Experimentally, unstrained Pd (Fm-3m) has a volume of 14.71 Å³/atom (diffraction). When Pd (Fm-3m) (under biaxial strain of +1.5% in the (111) plane) is calculated with optB86b-vdW, the volume is 15 Å3/atom.
We ran HSE06 hybrid DFT on AgLi4NBr2 (R-3m) and found that its volume is 16 Å3/atom.
We ran HISS on AgSe (C2/m) (remark: doubtful: it relaxed to a cell whose proportions differ from the given one's by over 8%) and found that its volume is 23 Å3/atom.
When AlSiCN (P3m1) (under biaxial strain of -3% in the (11-20) plane) is calculated with r2SCAN meta-GGA, the volume is 10 Å3/atom.
When Mg3CdO4 (Imm2) is calculated with r2SCAN meta-GGA, the volume is 12 Å3/atom.
We ran DFT-LDA on Cs3BO3 (P6_3/m) and found that its volume is 27 Å3/atom.
When KTlH2F4 (I422) is calculated with HSE06 hybrid DFT, the volume is 15 Å3/atom.
When cubic double perovskite Sr2MnTeO6 is calculated with DFT (PBEsol) (remark: not the ground state), the volume is 13 Å3/atom.
We ran DFT (PBEsol) on LiAgGa2S4 (I-4) and found that its volume is 20 Å3/atom.
We ran DFT (PBEsol) on SrAg2Ga (R-3m) and found that its volume is 24 Å3/atom.
When Na2KPO4 (I-42m) is calculated with r2SCAN meta-GGA, the volume is 14 Å3/atom.
Measurements on Nb5Ni (Fd-3m) at ambient pressure find a volume of 16.44 Å³/atom (diffraction). We ran vdW-DF3-opt1 on Nb5Ni (Cmmm) (under 20 GPa) and found that its volume is 15 Å3/atom.
We ran HSE06 hybrid DFT on Pd2CuSn4 (R-3m) (under biaxial strain of -1.6% in the (10-10) plane) and found that its volume is 21 Å3/atom.
Experiment gives MgMoN2 (P63/mmc) a volume of 9.68 Å³/atom (298 K, diffraction). We ran SCAN on MgMoN2 (P6_3/mmc) and found that its volume is 10 Å3/atom.
When Nb6Mo2WPt3 (Immm) is calculated with SG4, the volume is 16 Å3/atom.
We ran r2SCAN meta-GGA on Zr4CN3 (R-3m) (under 9 GPa) and found that its volume is 12 Å3/atom.
We ran DFT-LDA on Al2BAs3 (P3m1) (uniaxially strained by +0.5% along [0001]) and found that its volume is 19 Å3/atom.
When Ga2Al3P3As2 (R3m) is calculated with GFN1-xTB (tight binding), the volume is 22 Å3/atom.
We ran HSE06 hybrid DFT on Ti4AgAl3 (Pmmm) and found that its volume is 16 Å3/atom.
When MgCdSeTe (R3m) (under 1 GPa) is calculated with PET-OMat-S (machine-learned potential), the volume is 31 Å3/atom.
We ran HSE06 hybrid DFT on LuAgO (P4/nmm) and found that its volume is 18 Å3/atom.
When FrAgCu2Se2 (C2/m) is calculated with r2SCAN+D3(BJ)-ATM, the volume is 31 Å3/atom.
When SrRhAl4Si2 (P4/mmm) is calculated with rev-vdW-DF2, the volume is 18 Å3/atom.
We ran DFT (PBEsol) on Ag2SnSeTe2 (Cmc2_1) and found that its volume is 30 Å3/atom.